| Crystal | Symmetry | Case | Method | Remark | Result | measured |
|---|---|---|---|---|---|---|
| rhombohedral ZnLaAsO | R-3m | - | CAM-B3LYP | - | calculated lowest direct bandgap 4.142 eV | ZnLaAsO (tetragonal ZrCuSiAs-type, P4/nmm): band gap 1.5 eV (quoted from earlier work) |
| orthorhombic LaIBr₂ | Cmc2₁ | +1% uniaxial strain along [100] | r2SCAN+D3(BJ) | - | calculated lowest direct bandgap 3.085 eV | - |
| hexagonal Ge₃PbC₄ | P-6m2 | - | GFN1-xTB (tight binding) | doubtful: it relaxed to a cell whose proportions differ from the given one's by over 8% | calculated lowest direct bandgap 0.914 eV | - |
| SbPO2F6 | P-1 | - | rVV10 | - | calculated lowest direct bandgap 4.093 eV | - |
| tetragonal ordered In₀.₇₅Ga₀.₂₅Sb | I-42m | - | r²SCAN | doubtful: the gap is so narrow that the bands may be crossed or inverted | calculated lowest direct bandgap 0.053 eV | - |
| tetragonal HfSrN₂ | P4/nmm | - | HSEsol | - | calculated lowest direct bandgap 2.471 eV | - |
| cubic antiperovskite Ca₃NBi | - | at 2 GPa | AM05 | - | calculated lowest direct bandgap 0.255 eV | - |
| cubic ordered MgS₀.₂₅Se₀.₇₅ | Pm-3m | at 3 GPa | rMGGAC | - | calculated lowest direct bandgap 3.129 eV | - |
| rhombohedral InYAgNaI₆ | R3 | +1% biaxial strain in the (0001) plane | HSE | - | calculated lowest direct bandgap 3.373 eV; total energy per atom referenced to zero strain 0.532 meV per atom; avg. in-plane stress (+ = tension) 0.213 GPa | - |
| triclinic AlInCu₂OSe₃ | P1 | - | evGW0@r2SCAN | - | calculated lowest direct bandgap 0.495 eV | - |
| scheelite-type barium molybdate(VI) | - | +1.5% biaxial strain in the (001) plane, other dimensions held | TPSSh | - | calculated lowest direct bandgap 5.087 eV | unstrained BaMoO4 (scheelite, I41/a): optical gap 4.5 eV (powder, ball-milled 5 h at 500 rpm, crystallite size 24 nm, UV-Vis absorption) |
| cubic MgInF₃ | Pm-3m | - | evGW@r2SCAN | - | calculated lowest direct bandgap 5.840 eV | - |
| monoclinic CsHF | C2/m | +0.75% uniaxial strain along [100] | CAM-B3LYP | - | calculated lowest direct bandgap 10.43 eV | - |
| zinc-blende CdS | F-43m | -0.75% uniaxial strain along [111] | GW (G₀W₀@HSE06) | - | calculated lowest direct bandgap 2.478 eV | unstrained CdS (β, zincblende, F-43m): band gap 2.5 eV |
| tetragonal ordered Al₀.₇₅Ga₀.₂₅N | P-4m2 | - | r²SCAN | - | calculated lowest direct bandgap 3.937 eV | Al0.75Ga0.25N (alloy, wurtzite, P63mc): band gap 5.25 eV (film, 300 K, deep-UV photoluminescence) |
| tetragonal SnAl₂ZnN₄ | I-4 | - | r²SCAN | - | calculated lowest direct bandgap 2.205 eV | - |